DFT results

We ran DFT (LDA) on WZrSe2Te2 (P3m1, No. 156) and found that its density of states N(E) averaged over approximately EF ± 0.2 eV is 0.464 states/eV per atom.
When Ti3WSi3Ge (Pm, No. 6) (+2.4% biaxial strain in the (001) plane) is calculated with DFT-PBE, the density of states N(E) averaged over approximately EF ± 0.2 eV is 0.645 states/eV per atom, the E(ε) − E(0) is 9.964 meV/atom and the avg. in-plane stress (+ = tension) is 3.776 GPa.
We ran DFT-PBEsol on V2Nb4C3 (C2/m, No. 12) and found that its density of states N(E) averaged over approximately EF ± 0.2 eV is 0.574 states/eV per atom.
Experiment gives unstrained Ni3Mn (alloy, Pm-3m) an ordered moment of 3.2 μB (for Mn, Neutron diffraction). We ran RPBE on Ni3Mn (Pm-3m, No. 221) (on the lattice of MnPt3) and found that its density of states N(E) averaged over approximately EF ± 0.2 eV is 0.939 states/eV per atom, its mean Fermi speed is 2.949 10⁵ m/s, its spin polarization around the Fermi energy is -51.09 % and its largest on-site spin moment is 3.628 μ_B.
When AlLiZn (P4mm, No. 99) is calculated with revTPSS, the density of states N(E) averaged over approximately EF ± 0.2 eV is 0.351 states/eV per atom and the mean Fermi speed is 9.212 10⁵ m/s.
We ran DFT-PBE on NbY2Te2S (P-3m1, No. 164) and found that its density of states N(E) averaged over approximately EF ± 0.2 eV is 0.766 states/eV per atom.
Experimentally, FeScGe (P-62m) has an ordered moment of 0.53 μB (for Fe, at 4 K, by neutron diffraction, on a single crystal). When FeScGe (P-62m, No. 189) is calculated with DFT-PBE, the density of states N(E) averaged over approximately EF ± 0.2 eV is 0.979 states/eV per atom, the spin polarization around the Fermi energy is -48.28 % and the largest on-site spin moment is 1.982 μ_B.
We ran PBE+D3(BJ) on CuGaO2 (copper gallium oxide) (I4mm, No. 107) (at 16 GPa) (remark: doubtful: the average over energy may be far from the value at the Fermi level itself, and can even change the other way) and found that its density of states N(E) averaged over approximately EF ± 0.2 eV is 0.239 states/eV per atom.
We ran DFT-PBEsol on CuPtCo (P3m1, No. 156) (+1.6% biaxial strain in the (0001) plane) and found that its density of states N(E) averaged over approximately EF ± 0.2 eV is 0.966 states/eV per atom, its mean Fermi speed is 3.522 10⁵ m/s, its spin polarization around the Fermi energy is -62.30 %, its largest on-site spin moment is 1.784 μ_B, its E(ε) − E(0) is 7.636 meV/atom and its avg. in-plane stress (+ = tension) is 6.310 GPa.
We ran DFT-PBEsol on Cu4Au3 (Imm2, No. 44) (+1% biaxial strain in the (001) plane) and found that its density of states N(E) averaged over approximately EF ± 0.2 eV is 0.279 states/eV per atom and its E(ε) − E(0) is 0.998 meV/atom.
We ran DFT-PBEsol on Li2AgSn (F-43m) and found that its density of states N(E) averaged over approximately EF ± 0.2 eV is 0.261 states/eV per atom and its mean Fermi speed is 10.23 10⁵ m/s.
When ordered PdGe0.4Si0.6 (C2/m, No. 12) is calculated with DFT-PBE (remark: doubtful: the average over energy may be far from the value at the Fermi level itself, and can even change the other way), the density of states N(E) averaged over approximately EF ± 0.2 eV is 0.331 states/eV per atom.
When SrAg2ZrSn2 (R3m) is calculated with AM05, the density of states N(E) averaged over approximately EF ± 0.2 eV is 0.194 states/eV per atom.
We ran DFT (r2SCAN) on ordered Mg0.5Zn0.5Li3 (P4/mmm, No. 123) (on the lattice of MgAg6Zn) and found that its density of states N(E) averaged over approximately EF ± 0.2 eV is 0.372 states/eV per atom.
When ZrLu2Ba (P-6m2, No. 187) is calculated with DFT-PBE, the density of states N(E) averaged over approximately EF ± 0.2 eV is 1.174 states/eV per atom and the mean Fermi speed is 2.588 10⁵ m/s.
We ran DFT (r2SCAN) on GaFeMnAs (P21, No. 4) (+2.25% biaxial strain in the (010) plane, other dimensions held) and found that its density of states N(E) averaged over approximately EF ± 0.2 eV is 0.549 states/eV per atom, its spin polarization around the Fermi energy is -14.41 % and its largest on-site spin moment is 2.731 μ_B.